Cs₂HgSe₂ [Pbam] by B3LYP → cell length a 8.633 Å, lattice constant b 10.786 Å, cell length c 4.954 Å; vs experiment: a = 8.185, b = 10.33, c = 4.711 Å (single crystal, 100 K, single-crystal X-ray diffraction, on the paper's own axes)
KCu₄AsS₄ [P2₁] by PBE0 → cell length a 6.618 Å, lattice constant b 6.465 Å, cell length c 9.626 Å, β 103.90 deg
NdIr₂ [Fd-3m] by B3LYP → cell length a 7.740 Å; vs experiment: a = 7.605 Å (C15 Cu2Mg type)
Cu₃CdTi₄O₁₂ [Im-3] by r2SCAN → cell length a 7.384 Å; vs experiment: a = 7.384 Å (ceramic)
Tl₂Hg₃Te₄ [C2/c] by r2SCAN → cell length a 13.016 Å, lattice constant b 7.446 Å, cell length c 14.194 Å, β 117.37 deg
ThRh3 [Pm-3m] by PBE → cell length a 4.127 Å; vs experiment: a = 4.139 Å (Cu3Au type)
Ru by OFR2 → cell length a 2.696 Å, cell length c 4.251 Å; vs experiment: a = 2.706, c = 4.282 Å (polycrystal, X-ray diffraction)
NaLuS₂ [R-3m] by PBEsol → cell length a 3.855 Å, cell length c 19.768 Å; vs experiment: a = 3.885, c = 19.87 Å (α-NaFeO2 type, X-ray diffraction)
Pd2Ga [Pnma] by r2SCAN+D3 → cell length a 5.487 Å, lattice constant b 4.041 Å, cell length c 7.757 Å; vs experiment: a = 5.493, b = 4.064, c = 7.814 Å (diffraction, on the paper's own axes)
beta-LiGaO₂ by vdW-DF-cx → cell length a 5.421 Å, lattice constant b 6.401 Å, cell length c 5.043 Å; vs experiment: a = 5.406, b = 6.38, c = 5.013 Å (beta, orthorhombic, Pna2_1 setting, X-ray powder diffraction, on the paper's own axes)
ErCl₃ [C2/m] by optB86b-vdW → cell length a 6.740 Å, lattice constant b 11.637 Å, cell length c 6.339 Å, β 110.75 deg
NaBaP3O9 [P212121] by r2SCAN+D4 → cell length a 5.719 Å, lattice constant b 11.040 Å, cell length c 12.254 Å; vs experiment: a = 5.785, b = 11.055, c = 12.278 Å (diffraction, on the paper's own axes)
Cs₂Hg₃S₄ [Ibam] by r2SCAN-L → cell length a 6.319 Å, lattice constant b 11.799 Å, cell length c 14.540 Å; vs experiment: a = 6.278, b = 11.601, c = 14.431 Å (293 K, diffraction, on the paper's own axes)
NaH [Fm-3m] by optB86b-vdW → cell length a 4.813 Å; vs experiment: a = 4.89 Å (rock salt)
NiTa₂O₆ [P4₂/mnm] by optB88-vdW → cell length a 4.758 Å, cell length c 9.121 Å; vs experiment: a = 4.716, c = 9.116 Å (50 K, neutron powder diffraction)
AlCl₃ [C2/m] by r2SCAN+D4 → cell length a 5.935 Å, lattice constant b 10.273 Å, cell length c 6.181 Å, β 108.19 deg; vs experiment: a = 5.914, b = 10.234, c = 6.148 Å (diffraction structure refinement, on the paper's own axes)
NaYTe₄O₁₀ [P4₂/nbc] by r2SCANh → cell length a 8.969 Å, cell length c 13.379 Å; vs experiment: a = 8.934, c = 13.485 Å (298 K, diffraction)
GdMnO3 [Pnma] by PBE → cell length a 5.956 Å, lattice constant b 7.419 Å, cell length c 5.345 Å; vs experiment: a = 5.866, b = 7.431, c = 5.318 Å (diffraction, on the paper's own axes)
cubic Laves phase PrPt₂ by r2SCANh → cell length a 7.773 Å; vs experiment: a = 7.711 Å (MgCu2 type)
Ga₂SnGeS₆ [Fdd2] by PBE+D3 (remark: D3 may have made this false; it relaxed far from the starting structure) → cell length a 7.227 Å, lattice constant b 45.151 Å, cell length c 11.559 Å; vs experiment: a = 7.229, b = 45.366, c = 11.607 Å (298 K, diffraction, on the paper's own axes)
Cr₂N [P-31m] by revPBE → cell length a 4.809 Å, cell length c 4.511 Å; vs experiment: a = 4.818, c = 4.49 Å (hexagonal)
zinc-blende CdSe [F-43m] by vdW-DF3-opt2 → cell length a 6.132 Å; vs experiment: a = 6.05 Å (sphalerite, 298 K)
C14 ZrAl₂ [P6₃/mmc] by PBE+D3 → cell length a 5.236 Å, cell length c 8.655 Å; vs experiment: a = 5.275, c = 8.736 Å (C14)
marcasite-type RuSb2 [Pnnm] by r2SCAN+D3 → cell length a 5.955 Å, lattice constant b 6.683 Å, cell length c 3.190 Å; vs experiment: a = 5.951, b = 6.674, c = 3.179 Å (X-ray diffraction, on the paper's own axes)